| compound | space group | case | method | remark | result | lab value |
|---|---|---|---|---|---|---|
| Mn2VO4 | C2/m | - | HSE06 | not the ground state | heat of formation -2.15 eV/atom | - |
| AlCuNi₂ | I4̄m2, No. 119 | - | BLYP | - | heat of formation -0.32 eV/atom | AlCuNi2 (alloy, Pm-3m): formation enthalpy -0.4032 eV/atom (high-temperature direct reaction calorimetry) |
| VTa4MoC6 | P-3m1 | - | HSE06 | - | density of states within about 0.4 eV of the Fermi energy 0.336 states/eV per atom | - |
| Al₂BPAs₂ | P3m1, No. 156 | -0.5% (0001) biaxial strain | r²SCAN | - | atomic volume 19.0 Å³/atom | - |
| L12-ordered Pt₃Cr | - | - | r²SCAN | - | atomic volume 14.8 Å³/atom | volume 14.52 Å³/atom (diffraction) |
| SnAg₂CaSe₄ | I4̄, No. 82 | - | HSE06 | - | calculated direct band gap 1.467 eV | - |
| In2AlPAs2 | Cm | - | r²SCAN+D3(BJ)+SOC | - | atomic volume 25.2 Å³/atom | - |
| ZnCuPt₂ | I4/mmm, No. 139 | - | HSE06 | - | density of states within about 0.2 eV of the Fermi energy 0.252 states/eV per atom; mean magnitude of the group velocity on the Fermi surface 11.06 10⁵ m/s | - |
| RhNbSi | F4̄3m, No. 216 | - | PBEsol | doubtful | static dielectric constant 31.3 | - |
| Al₃Cu | Pm3̄m, No. 221 | - | SCAN+rVV10 | - | atomic volume 14.5 Å³/atom | - |
| GaAl4As5 | I-4 | - | GFN1-xTB (tight binding) | without LO-TO splitting | highest Γ-point phonon frequency 341 cm⁻¹ | - |
| MoTa₂Ti | P4/mmm, No. 123 | - | PET-MAD-S 1.6 (machine-learned potential) | - | C44 66.32 GPa; Poisson's ratio (Voigt–Reuss–Hill average) 0.324; longitudinal sound speed in the polycrystalline material 4.262 km/s; polycrystalline transverse sound velocity 2.177 km/s; elastic-constant Debye temperature TD 280.5 K | - |
| ZrCs₂Br₅I | I4mm, No. 107 | -0.8% (100) biaxial strain | r²SCAN | - | atomic volume 38.3 Å³/atom | - |
| Al₄P₃As | P3m1, No. 156 | - | rev-vdW-DF2 | - | average electron effective mass 0.34 m0 | - |
| GaAuNb₄C₂ | P6̄m2, No. 187 | - | PET-MAD-S 1.6 (machine-learned potential) | - | atomic volume 14.7 Å³/atom | - |
| CdLi₂GeS₂Te₂ | Fmm2, No. 42 | - | PET-MAD-S 1.6 (machine-learned potential) | - | lowest ω_opt(Γ) (< 0 if imaginary) 50.38 cm⁻¹ | - |
| Ag₃Sb | Pmmn, No. 59 | - | PET-OMat-S (machine-learned potential) | without LO-TO splitting | highest Γ-point phonon frequency 130 cm⁻¹ | - |
| CuNiRhTi | Pmmm, No. 47 | - | HSEsol | - | calculated band gap Eg 0.00 eV | - |
| HfSTe | R3̄m, No. 166 | - | vdW-DF-cx | - | density of states within about 0.2 eV of the Fermi energy 0.215 states/eV per atom | - |
| In₂Zn₂NiPdTi₂ | P4̄m2, No. 115 | in the Zr₂PdNiZn₂In₂ lattice | r²SCAN | - | lowest ω_opt(Γ) (< 0 if imaginary) -34.06 cm⁻¹ | - |
| SrZnGeS4 | I-4 | - | DD-RSH-CAM | - | calculated direct band gap 4.040 eV | SrZnGeS4 (orthorhombic, Fdd2): band gap 3.63 eV |
| Ba2SrInC | P4/mmm | on the lattice of Ba2SrInO | LDA | - | density of states within about 0.2 eV of the Fermi energy 1.608 states/eV per atom | - |
| Ag₃Na₃Sb₂ | R3̄m, No. 166 | - | r²SCAN | - | heat of formation -0.34 eV/atom | - |
| GaFe₅ | Cmmm, No. 65 | +1.6% equibiaxial strain in (001), other strain components zero | r²SCAN+rVV10 | - | magnetization M 2.22 μB per atom | - |